First-principles data

Calculations on orthorhombic Al3P2As (#44) with WC yield a hole eff. mass (directional harmonic avg.) of 0.300 mₑ.
With AM05, we obtain for the (010) surface of CoFe (P21/m) (7.9 Å film) a work function φ of 4.70 eV.
Calculations on the (11-20) surface of CaAgGaSb2 (P3m1) (4.5 Å film) with GGA-PBEsol yield an avg. NN distance rNN of 2.738 Å, a distance between the top and bottom atomic planes of the slab of 3.337 Å and a separation of the closest pair of atoms of 2.625 Å.
Calculations on a neutral vacant Si site (Va_Si) (site 4 of 4) in monoclinic Ge2Si (#6) (24 atoms/cell) with GGA-PBE yield a mean radial shift ⟨Δr⟩ of the defect's first neighbours (negative if inward) of -0.312 Å and a maximum displacement of a host atom from its unrelaxed position of 0.497 Å.
Calculations on trigonal GaAlPSb (11-20) (#156) (6.1 Å thick film) with GGA-PBE yield an electron affinity χ of 4.61 eV.
Calculations on tetragonal Na4Ag4Se2TeS (#107) with PET-OMAD-S (machine-learned potential) yield a formation energy of -0.56 eV/atom.
Experimentally, Si0.2Ge0.8 (hexagonal (lonsdaleite, 2H) random alloy, P63/mmc) has a band gap of 0.57 eV (nanostructure, 4 K, photoluminescence). Calculations on monoclinic Ge4Si (100) (#12) (17.4-Å-thick slab passivated with hydrogen) with optB88-vdW yield a computed min. direct gap of 0.853 eV.
Calculations on Si-site Mn (Mn_Si) in zinc-blende SiGe (1 in every 16 substituted) with SevenNet-0 (machine-learned potential) yield a ΔE_sub of 1.42 eV.
With HSE06@PBE, we obtain for a 2D form of tetragonal YOI (#129) (1-layer) a computed bandgap of 4.68 eV.
With GGA-PBEsol, we obtain for a neutral interstitial Li atom (Li_i) in novgorodovaite (CaCH2O3Cl) (32-site supercell, all Δμ = 0 relative to the elemental phases) a formation energy of -0.40 eV.
With SevenNet-0 (machine-learned potential), we obtain for a neutral vacant Ga site (Va_Ga) (site 1 of 2) in triclinic GaAlAs2 (#1) (32-site supercell, all Δμ = 0 relative to the elemental phases) a formation energy of 2.11 eV.
Calculations on cubic AlGa3Sb4 (#215) with GGA-PBE yield a cell volume per atom of 30.0 A^3/atom.
When TlI (Cmcm) is measured, the electron affinity is 3 eV (p-type). Calculations on cubic TlI (001) (#225) (3.6 Å thick film) with GGA-PBE yield an electron affinity χ of 2.60 eV.
With MS2, we obtain for a 2D form of rhombohedral BiSbSe3 (#160) (1-layer) a computed min. direct gap of 1.159 eV.
With PET-OMAD-S (machine-learned potential), we obtain for TiZrGe2Si2 (F222) a cell volume per atom of 15.9 A^3/atom.
Calculations on rhombohedral RhPt (#166) with GGA-PBEsol yield a cell volume per atom of 14.3 A^3/atom.
Calculations on Cl substituting for N (site 2 of 2) in Ti4CN3 (Pmmm) (8.33% Cl) with GGA-PBE yield a density of states N(E) averaged over approximately EF ± 0.4 eV of 0.416 states/eV per atom.
Calculations on monoclinic MnFeGe2 (#4) with GGA-PBE yield a formation energy of -0.10 eV/atom.
With GGA-PBE, we obtain for the (100) surface of LaIrSi3 (I4mm) (4.3 Å film) a density of states N(E) averaged over approximately EF ± 0.2 eV of 0.639 states/eV per atom.
Calculations on monoclinic TaW (100) (#12) (16.0 Å thick film) with PW91 yield a density of states N(E) averaged over approximately EF ± 0.2 eV of 0.808 states/eV per atom.
With RPBE, we obtain for tetragonal HfZrO4 (110) (#88) (3.6 Å thick film) a valence band maximum below the vacuum level of 5.93 eV.
With PET-OMAD-S (machine-learned potential), we obtain for a 2D form of Mo3Te2Se4 a formation energy of -0.54 eV/atom.
With GGA-PBE, we obtain for the (10-10) surface of TiSiC2 (P63mc) (13.8 Å film) a computed min. direct gap of 0.318 eV.
Calculations on monoclinic Ag3In2BiO6 (#12) with LDA yield a computed widest DOS gap near the Fermi level EF of 1.849 eV and a computed energy gap between occupied and unoccupied states of 1.849 eV.
Calculations on In4TeSe2S (R3m) with PBE+D3 yield a computed energy gap between occupied and unoccupied states of 0.186 eV.
Calculations on a 2D form of monoclinic WMoO4 (#8) (layer count 2) with PBE+D3(BJ) yield an electron affinity χ of 5.41 eV.
Calculations on rhombohedral NiPt (10-10) (#166) (6.2 Å thick film) with PET-OMat-S (machine-learned potential) yield a surface energy σ of 2.10 J/m2.
With GGA-PBE, we obtain for trigonal InAl3N4 (11-20) (#156) (8.0 Å thick film) (remark: doubtful: it includes the strain energy of another functional's geometry) a surface energy σ of 1.63 J/m2.
With LDA, we obtain for tetragonal LiZrSiP (#129) a density of states N(E) averaged over approximately EF ± 0.2 eV of 0.180 states/eV per atom, a Hill shear modulus of 91.26 GPa, a VRH Young's modulus of 215.8 GPa, an elastic stiffness coefficient c11 of 251.8 GPa, an elastic stiffness coefficient c12 of 73.21 GPa and an elastic stiffness coefficient c13 of 61.26 GPa.
With GGA-PBEsol, we obtain for neutral Nb on the Ta site (Nb_Ta) in tetragonal TaNbC2 (#123) (32-site supercell, all Δμ = 0 relative to the elemental phases) a formation energy of 0.09 eV.
Calculations on neutral P on the Co site (P_Co) in tetragonal CaCo2P2 (#139) (25 atoms/cell) with GGA-PBEsol (remark: doubtful) yield a cell spin magnetic moment of 4 Bohr magnetons.
With rev-vdW-DF2, we obtain for a 2D form of rhombohedral NiClI (#160) (1-layer) a highest spin moment of any atom of 1.303 Bohr magnetons.